{"compound": "MoSSe", "space_group": "P-6m2", "system": "+1.5% biaxial strain parallel to (0001), zero out-of-plane strain", "method": "PBE+D3(BJ)", "remark": "without LO-TO splitting", "highest Γ-point phonon frequency [1/cm]": 448, "measured": "MoSSe (P3m1): highest zone-centre phonon = 442 cm⁻¹ (film, 1 layer, 10 K, Raman)"}